Computed values

Within r2SCAN, chrysoberyl (Al2BeO4) is found to have a bulk modulus of 236 GPa. When it is measured, the bulk modulus is 242 GPa (chrysoberyl, single crystal, isothermal, pressure derivative assumed 4, static compression). TlMn4AsS3 (Amm2) was studied in r2SCAN, where its volume per atom equals 25.0 Å³/atom. Within r2SCAN+U, VIBr (Imma) is found to have a volume per atom of 30.3 Å³/atom. Ir2Sn3Te3 (R-3, no. 148) was studied in PBE, where its volume per atom equals 26.7 Å³/atom. TlNaO2 (R-3m, no. 166) was studied in r2SCAN, where its E_form equals -1.21 eV per atom. ThO2 (Fm-3m) was studied in HSE06, where its E_form equals -4.03 eV per atom. Experiment gives it a formation enthalpy of -1226 kJ/mol (298 K). TaB4 (Cmcm, no. 63) was studied in r2SCAN, where its density equals 9.05 g/cm3, its crystal binding energy relative to isolated atoms equals 6.87 eV per atom and its electronic density of states at the Fermi level N(EF) equals 0.208 per eV per atom. YbSb2O4Br (P4/mmm, no. 123) was studied in r2SCAN, where its volume per atom equals 16.1 Å³/atom.